compound, symmetry, case, functional, result, measured
ordered LaPd₂Sn₁.₅Si₀.₅, "P4̄m2, No. 115", -, optB86b-vdW, calculated energy gap 0.00 eV, -
AgCuAl₂S₄, "I4̄2m, No. 121", -, PBEsol, heat of formation -0.77 eV per atom, -
BeAg₂GeSe₄, "Fmm2, No. 42", -, PBEsol, total energy with respect to the I4̄-ordered phase 55.09 meV atom⁻¹, -
L1₂-ordered Pt₃Ag, -, +1% strain applied along the [110] axis, PBEsol, volume per atom 15.3 Å³/atom, unstrained Pt3Ag (Pm-3m): volume 14.83 Å³/atom (diffraction)
SrCaTiO₄, "Cmcm, No. 63", -, EV93, calculated energy gap 2.17 eV, -
Ti₃RuCoCu, "I4/mmm, No. 139", -, PBEsol, DOS near EF (about ±0.4 eV) 0.933 states/eV per atom; spin polarization P close to the Fermi level 9.64 %; largest atomic spin magnetic moment 0.578 μB, -
Ta₂W₄Mo, "R3̄m, No. 166", +2.4% strain applied along the [0001] axis, r2SCAN, volume per atom 16.6 Å³/atom, -
monochlorogermane, "Cmc2₁, No. 36", -, rVV10, heat of formation -0.22 eV per atom, -